| formula | symmetry | system | theory | remark | result | lab value |
|---|---|---|---|---|---|---|
| NaTaWS4 | #59 | - | HSE06 | - | calculated least direct gap 1.91 eV | - |
| KY2AuO4 | #164 | (0001) facet | r2SCAN | may be polar | surface energy 1.79 J/m² | - |
| Ti12Pt2Au4C9 | #12 | - | r2SCAN | - | volume 12.5 Å³ per atom | - |
| FePtB | Cmcm | - | r2SCAN | - | shear modulus 76 GPa; Young's modulus 205 GPa | - |
| Mg3Si2Te6 | #163 | - | r2SCAN+rVV10 | - | volume 28.8 Å³ per atom | - |
| LiFeO2 | #227 | - | HSE06 | - | energy of formation -1.90 eV per atom | LiFeO2 (alloy, Fm-3m): formation enthalpy = -750.7 kJ/mol (solution calorimetry) |
| Ag3TaTe4 | #215 | elements: metals | r2SCAN+rVV10 | another defect is cheaper | energy of the cheapest swap of two unlike atoms 2.52 eV | - |
| Zn10Sn3O13 | #164 | - | r2SCAN | - | volume 14.8 Å³ per atom | - |
| LuZrN2 | #129 | - | r2SCAN | - | bulk modulus 222 GPa | - |
| Mg3Rh2Cu2CdSb4 | #115 | (102) facet | r2SCAN+rVV10 | - | surface energy 1.17 J/m² | - |
| AcPS | Pnma | - | r2SCAN+rVV10 | - | calculated band gap 0.56 eV | - |
| Mg24Zn4CrV3O32 | I4/mmm | - | r2SCAN+U | - | volume 9.5 Å³ per atom | - |
| LuWO5 | #15 | - | HSE06 | the magnetic order is undecided | largest atomic moment 0.85 μB; magnetisation 0.09 T | - |
| CsScAu2Sb2 | #194 | - | r2SCAN | - | net moment 0.00 μB per atom | - |
| NbNi2Si2 | #139 | (103) facet, no spin | r2SCAN | - | work function 4.51 eV | - |
| A-site-ordered perovskite CaCu3V4O12 | - | - | r2SCAN | - | net moment 0.05 μB per atom | - |
| La2YTaO7 | #63 | - | PBEsol | - | volume 14.1 Å³ per atom | - |
| CdGa2Se4 | #20 | - | r2SCAN+rVV10 | - | bulk modulus 37 GPa | CdGa2Se4 (defect chalcopyrite, I-4): bulk modulus = 42 GPa (high-pressure X-ray diffraction) |
| Y5Ni2Au3Pb5 | #44 | neutral Pb monovacancy (V_Pb) | r2SCAN | - | change of the net moment by a vacancy 0.00 μB | - |
| TiGeF6 | #198 | - | r2SCAN | - | bulk modulus 7 GPa | - |
| Pt4CdGa4Si3 | #160 | (10-14) facet | r2SCAN | - | surface energy 1.00 J/m² | - |
| CaMgInSiAs | #156 | - | r2SCAN | - | volume 23.8 Å³ per atom | - |
| KBaB6Se | C2221 | - | r2SCAN | - | density 3.70 g/cm³; cohesive energy 5.39 eV/atom | - |
| Y4Bi3Sb | #221 | (100) facet | r2SCAN+rVV10 | - | surface energy 0.70 J/m² | - |